Simulation summary

Task: estimate the DFT (PBEsol) result for a manganese-for-nickel substitution (next to 5 Co, 2 Fe and 5 Ni) in monoclinic Co3Fe2Ni4 (space group C2/m, No. 12) (1 in 16).
Answer: a-axis length 10.60 Å, unit-cell parameter b 3.446 Å, cell parameter along the c axis 5.518 Å, avg. dopant–NN distance (12 neighbors) 2.484 Å and relative change in mean atomic volume 0.426 %

Q: What does DFT (r2SCAN) give for monoclinic Pb5SSe2Te2 (space group C2/m, No. 12) (remark: doubtful: a label or description may not fit the structure that was computed)?
A: The a-axis length is 7.690 Å, the unit-cell parameter b is 4.440 Å, the cell parameter along the c axis is 18.29 Å and the angle β between the conventional lattice vectors a and c is 98.06 degrees.

Task: estimate the DFT (r2SCAN) result for cubic LiLuNiSn (space group F-43m, No. 216).
Answer: a-axis length 6.420 Å

Task: estimate the DFT (r2SCAN) result for trigonal Al2Cu3Pd4 (space group P-3m1, No. 164).
Answer: a-axis length 4.196 Å, cell parameter along the c axis 7.893 Å, volumetric mass density 9.249 g/cm³, ⟨dNN⟩ 2.539 Å and shortest interatomic distance 2.504 Å

Task: estimate the DFT (r2SCAN) result for monoclinic Hf2N4Sc3 (space group C2/m, No. 12).
Answer: a-axis length 10.62 Å, unit-cell parameter b 3.217 Å and cell parameter along the c axis 7.820 Å

Q: What does DFT (r2SCAN) give for a selenium-for-oxygen substitution (site 1 of 4) in monoclinic HfO7Si2V (space group C2, No. 5) (1 in 21)?
A: The a-axis length is 6.599 Å, the unit-cell parameter b is 8.550 Å, the cell parameter along the c axis is 4.765 Å, the avg. dopant–NN distance (2 neighbors) is 2.412 Å and the relative change in mean atomic volume is 2.776 %.

Task: estimate the DFT (r2SCAN) result for an arsenic-for-tellurium substitution (next to 2 Pb and 4 Sn) in orthorhombic PbSn3Te4 (space group Cmmm, No. 65) (1 in 16).
Answer: a-axis length 8.929 Å, unit-cell parameter b 12.77 Å, cell parameter along the c axis 4.533 Å, avg. dopant–NN distance (6 neighbors) 2.975 Å and relative change in mean atomic volume -2.033 %

Task: estimate the DFT (r2SCAN) result for a lithium-for-platinum substitution in L12 AgPt3 (8.33% Li).
Answer: a-axis length 3.958 Å, avg. dopant–NN distance (12 neighbors) 2.782 Å and relative change in mean atomic volume -0.717 %

Task: estimate the hybrid DFT (HSE06) result for a bismuth-for-phosphorus substitution in tetragonal GeMgP2 (space group I-42d, No. 122) (12.5% Bi).
Answer: a-axis length 5.864 Å, cell parameter along the c axis 10.80 Å, avg. dopant–NN distance (4 neighbors) 2.725 Å and relative change in mean atomic volume 5.307 %

As measured, Au2BaP4 (Fddd) has a = 6.517, b = 8.867, c = 21.844 Å (293 K, diffraction, on the paper's own axes).
Q: What does DFT (PBEsol) give for orthorhombic Au2BaP4 (space group Fddd, No. 70)?
A: The a-axis length is 6.553 Å, the unit-cell parameter b is 8.731 Å, the cell parameter along the c axis is 21.44 Å, the volumetric mass density is 7.096 g/cm³, the ⟨dNN⟩ is 2.406 Å and the shortest interatomic distance is 2.204 Å.

Q: What does DFT (r2SCAN) give for a zinc-for-platinum substitution (4-fold site) in monoclinic Ge3NiPd3Pt2 (space group Pm, No. 6) (1 in 8)?
A: The a-axis length is 6.549 Å, the unit-cell parameter b is 3.483 Å, the cell parameter along the c axis is 6.639 Å, the avg. dopant–NN distance (4 neighbors) is 2.615 Å and the relative change in mean atomic volume is -0.212 %.

Task: estimate the DFT (r2SCAN) result for tetragonal Hg3STe2 (space group I-4m2, No. 119).
Answer: a-axis length 4.528 Å, cell parameter along the c axis 18.88 Å, volumetric mass density 7.624 g/cm³, ⟨dNN⟩ 2.728 Å and shortest interatomic distance 2.632 Å

Task: estimate the DFT (r2SCAN) result for a rhodium-for-silicon substitution in chalcopyrite P2SiZn (25% Rh).
Answer: a-axis length 5.367 Å, cell parameter along the c axis 10.47 Å, avg. dopant–NN distance (4 neighbors) 2.257 Å and relative change in mean atomic volume -0.065 %

Task: estimate the DFT (r2SCAN) result for a vanadium-for-tungsten substitution (site 2 of 3) in trigonal C2N4Ta3W3 (space group P3m1, No. 156) (16.7% V).
Answer: a-axis length 2.916 Å, cell parameter along the c axis 17.05 Å, avg. dopant–NN distance (6 neighbors) 2.145 Å and relative change in mean atomic volume -0.919 %

Task: estimate the r2SCAN+D3(BJ) result for a selenium-for-antimony substitution in rhombohedral BrCdSbSr (space group R-3m, No. 166) (1 in 8).
Answer: a-axis length 4.777 Å, cell parameter along the c axis 38.31 Å, avg. dopant–NN distance (7 neighbors) 3.097 Å and relative change in mean atomic volume -0.838 %

Q: What does DFT (r2SCAN) give for a cadmium-for-zinc substitution in tetragonal Pt6ScZn (space group P4/mmm, No. 123) (1 in 4)?
A: The a-axis length is 3.954 Å, the cell parameter along the c axis is 7.886 Å, the avg. dopant–NN distance (12 neighbors) is 2.818 Å and the relative change in mean atomic volume is 1.071 %.

Q: What does DFT (r2SCAN) give for Ga2Al4P3As3 (space group Pmm2)?
A: The a-axis length is 3.942 Å, the unit-cell parameter b is 3.942 Å and the cell parameter along the c axis is 16.70 Å.

In the lab, Ba2In2O5 (Ima2) shows a = 16.754, b = 6.105, c = 5.973 Å (diffraction, on the paper's own axes).
Task: estimate the DFT (r2SCAN) result for orthorhombic Ba2In2O5 (space group Ima2, No. 46).
Answer: a-axis length 16.71 Å, unit-cell parameter b 6.145 Å and cell parameter along the c axis 5.989 Å

Task: estimate the DFT (r2SCAN) result for Ag substituting for Zn in Zr5ZnSn3 (space group P63/mcm) (1 in 4).
Answer: a-axis length 8.689 Å, cell parameter along the c axis 5.901 Å, avg. dopant–NN distance (8 neighbors) 2.859 Å and relative change in mean atomic volume 0.509 %

Task: estimate the DFT (r2SCAN) result for a platinum-for-nickel substitution in a sheet of F6NiSn2 (1 in 4).
Answer: a-axis length 5.942 Å, height difference Δz between the highest and lowest atoms 1.846 Å, avg. dopant–NN distance (6 neighbors) 2.220 Å and relative change in area per atom 2.756 %

Task: estimate the DFT (r2SCAN) result for hexagonal Ge2Nb3SiTi3 (space group P-62m, No. 189).
Answer: a-axis length 6.839 Å, cell parameter along the c axis 3.606 Å, volumetric mass density 6.772 g/cm³, ⟨dNN⟩ 2.598 Å and shortest interatomic distance 2.483 Å

Task: estimate the DFT (r2SCAN) result for tetragonal Nb14SbTa (space group P4/mmm, No. 123).
Answer: a-axis length 6.631 Å and cell parameter along the c axis 6.641 Å

Task: estimate the DFT (r2SCAN) result for Pd2Te3 (space group R-3m).
Answer: a-axis length 4.058 Å, cell parameter along the c axis 50.80 Å, volumetric mass density 8.191 g/cm³, ⟨dNN⟩ 2.680 Å and shortest interatomic distance 2.636 Å

Q: What does DFT (PBEsol) give for Sn substituting for Cr (site 2 of 4) in Cr2WMoN4 (space group P3m1) (8.33% Sn) (remark: doubtful)?
A: The a-axis length is 2.796 Å, the cell parameter along the c axis is 21.71 Å, the avg. dopant–NN distance (6 neighbors) is 2.205 Å and the relative change in mean atomic volume is 2.707 %.